Calculated properties

1. LaV₂Al₂₀ (Fd3̄m, #227): rev-vdW-DF2 ΔHf -0.22 eV per atom
2. SrHfO3 (Pnma): r²SCAN+rVV10, corrected for spin-orbit coupling ΔHf -3.71 eV per atom [expt.: formation enthalpy -3.697 eV/atom (298 K, Kubaschewski's thermochemical tables)]